Al2HfO5 (Cmcm) by r²SCAN -> V/N 11.0 Å3/atom
Ti₂N (P4/mmm) by r²SCAN -> V/N 12.3 Å3/atom [measured: Ti2N (I41/amd): volume 12.58 Å³/atom (diffraction)]
Rb2VO3 (Cmce) by r²SCAN+U -> V/N 19.5 Å3/atom
FeTaTe₂ (P2₁/c) by r²SCAN+rVV10 -> V/N 23.5 Å3/atom
Ca3Pd2Zn2As4 (P-3m1) by r²SCAN -> V/N 21.2 Å3/atom
ZnInAlO₄ (Cmcm) by r²SCAN -> V/N 11.5 Å3/atom
SrV₂O₅ (Pmmn) by r²SCAN+U -> V/N 13.3 Å3/atom
CaTa11Si24 (C2) by r²SCAN -> V/N 14.7 Å3/atom
A-type Pr₂O₃ by r²SCAN -> V/N 15.9 Å3/atom [measured: Pr2O3 (P321): volume 15.40 Å³/atom (diffraction)]
Pd6Au3Pb (P21/m) by r²SCAN -> V/N 16.5 Å3/atom
ZrSnO₃ (R-3) by r²SCAN -> V/N 18.2 Å3/atom
CaTi63 (Fmm2) by PBEsol -> V/N 16.9 Å3/atom
Li₂HgHfF₈ (I-4) by r²SCAN -> V/N 11.6 Å3/atom
Y₂PtSi (Amm2) by r²SCAN -> V/N 22.3 Å3/atom
GeAs₂Se₄ (R-3m) by r²SCAN+rVV10 -> V/N 22.7 Å3/atom
Nd₄PdO₇ (P-1) by r²SCAN -> V/N 15.0 Å3/atom